ordered Sn₀.₂₅Ge₀.₇₅ (#166) / DFT (LDA) / average volume per atom 25 Å^3/atom
RuSn₂ (#140), (110) plane strained biaxially by -2% / HISS / average volume per atom 18 Å^3/atom [experiment: unstrained RuSn2 (I4/mcm): volume = 19.37 Å³/atom (diffraction)]